MoLi3Cl6 (P31m) was studied in r²SCAN+U+rVV10, where its atomic volume equals 22.0 A^3/atom.
InRbTe2 (I4/mcm) was studied in r²SCAN, where its volumetric mass density equals 5.06 g/cm³, its energy above the lowest-energy combination of other phases equals -67 meV per atom and its cohesive energy per atom equals 2.83 eV per atom.
Within r²SCAN+U, Li2AlCrO4 (C2/m) is found to have a maximum magnetic moment on an individual atom of 2.41 μB, a magnetic polarization J of 0.00 T and an energy of the lowest non-ferromagnetic order relative to the ferromagnetic state of -40 meV per magnetic atom.
Within r²SCAN+U, VAgO3 (I41) is found to have a volumetric mass density of 5.63 g/cm³ and an energy above the lowest-energy combination of other phases of 128 meV per atom. Experimentally, VAgO3 (orthorhombic) has a density of 5200 kg/m³.
KCuNpS3 (Cmcm) was studied in r²SCAN, where its ΔHf equals -1.55 eV per atom.
Within PBE, MoReB (P4/mbm) is found to have a bulk modulus B0 of 330 GPa.
Within r²SCAN+U, CuLa3O6 (C2/m) (nonmagnetic calculation) is found to have a ΔHf of -2.99 eV per atom.
Within r²SCAN, Zr2SnGeTe2 (P4/nmm) is found to have a bulk modulus B0 of 91 GPa.
ThTl6I10 (P-1) was studied in the learned potential PET-MAD, at its own relaxed structure and not DFT's, where its V0 (MLIP-relaxed structure) equals 50.11 A^3/atom, its MLFF-predicted E_form after MLFF relaxation equals -0.965 eV per atom and its machine-learned force field energy above the hull of competing phases at MLFF-optimised geometries equals 20 meV per atom.
Within r²SCAN+U+rVV10, WMnBr4 (C2) is found to have a net magnetization of 0.00 μB/atom.
CoNiSi (Pnma) was studied in r²SCAN, where its volumetric mass density equals 7.68 g/cm³, its energy above the lowest-energy combination of other phases equals 16 meV per atom, its cohesive energy per atom equals 5.09 eV per atom and its density of states at the Fermi level equals 0.43 per eV per atom.
AlTa4C3 MAX phase was studied in PBEsol, where its ΔHf equals -0.65 eV per atom.
Be2Eu2LaSi4 (Amm2) was studied in r²SCAN, where its ΔHf equals -0.61 eV per atom.
Within PBE, PbSe (R-3) is found to have an atomic volume of 34.2 A^3/atom. As measured, PbSe (Fm-3m) has a volume of 28.45 Å³/atom (120 K, diffraction).
Cr2Li5H12 (C2/m) was studied in r²SCAN, where its atomic volume equals 8.4 A^3/atom.
Hf4La2O11 (Cm) (gap: HSE06, wavelength: 589, thickness: 500) was studied in r²SCAN with independent particles and HSE06's gap, at long wavelengths, where its index of refraction n(λ → ∞) at the independent-particle level equals 2.06 and its static birefringence Δn (IPA) equals 0.013.